| Compound | Space group | Case | Theory | Remark | Result | experimental value |
|---|---|---|---|---|---|---|
| perovskite superlattice with SrTiO3 and BaTiO3 layered parallel to the (111) plane | - | 3 and 1 cation planes in turn, stress-free, space group Cm, pseudocubic axes a ≤ b ≤ c | r2SCAN+rVV10 | not checked against measurements | lattice constant a 3.923 Å; lattice constant b 3.924 Å; lattice constant c 3.926 Å; volume per formula unit 60.44 Å³; mean bond angle at the anions that join octahedra 175.3 degrees; largest deviation of a cell angle from 90° 0.1 degrees | - |
| CaPdIn2 | #63 | axes a < c < b | DFT (r2SCAN) | - | lattice constant a 4.475 Å; lattice constant b 10.411 Å; lattice constant c 7.807 Å | a = 4.444, b = 10.38, c = 7.813 Å (single crystal, single-crystal X-ray diffraction, on the paper's own axes) |
| polar orthorhombic Pca21 phase of ZrO2 in which yttrium replaces 6.25% of the cations, filling consecutive cation planes normal to c one at a time, and 1.56% of the oxygen atoms are removed for charge balance | - | Zr30Y2O63 supercell, zero stress | DFT (r2SCAN) | - | lattice constant a 5.279 Å; lattice constant b 5.094 Å; lattice constant c 5.130 Å | - |
| polar o-HfO2 with 6.25% of the cations replaced by Sc and 1.56% of the O sites left vacant as compensation | - | (111) growth plane, +1% biaxial strain, disorder represented by a single quasi-random Hf30Sc2O63 supercell | DFT (LDA) | not checked against measurements | lattice constant a 5.193 Å; lattice constant b 4.993 Å; lattice constant c 5.032 Å | - |
| Li2RhGa | #216 | - | DFT-PBEsol | - | lattice constant a 5.9153 Å | a = 6.032 Å |
| perovskite LaScO3 | - | (001) film at -2% biaxial strain, space group P21/m, pseudocubic axes a ≤ b | DFT-PBEsol | not checked against measurements | lattice constant a 3.947 Å; lattice constant b 3.947 Å; lattice constant c 4.100 Å; volume per formula unit 63.84 Å³; mean bond angle at the anions that join octahedra 148.1 degrees; largest deviation of a cell angle from 90° 1.1 degrees | - |
| La-doped wurtzite AlN with La on 33.3% of cation sites | - | (0001) growth plane, -3% biaxial strain, disorder represented by a single quasi-random Al32La16N48 supercell | DFT (r2SCAN) | not checked against measurements | lattice constant a 3.285 Å; lattice constant c 5.556 Å | - |
| RbC8 | Fddd | axes a < b < c | DFT (r2SCAN) | - | lattice constant a 4.950 Å; lattice constant b 8.574 Å; lattice constant c 22.600 Å | a = 4.95, c = 22.78 Å (on the paper's own axes) |
| YAg | Pm-3m | - | DFT-PBEsol | - | lattice constant a 3.583 Å | a = 3.61 Å (diffraction) |
| B-doped wurtzite Al0.75Sc0.25N with B on 8.33% of cation sites | - | (0001) growth plane, -1% biaxial strain, disorder represented by a single quasi-random Al32Sc12B4N48 supercell | r2SCAN+rVV10 | not checked against measurements | lattice constant a 3.174 Å; lattice constant c 5.005 Å | - |
| rs-Al0.67Sc0.33N with 12.5 cation% B | - | stress-free, Al26Sc16B6N48 SQS supercell, one configuration | DFT-PBEsol | not checked against measurements | lattice constant a 4.224 Å | - |
| layered hexagonal GaN doped with 25 cat% Yb, held flat | - | stress-free, Ga36Yb12N48 SQS supercell, one configuration | DFT (r2SCAN) | not checked against measurements | lattice constant a 3.465 Å; lattice constant c 4.737 Å | - |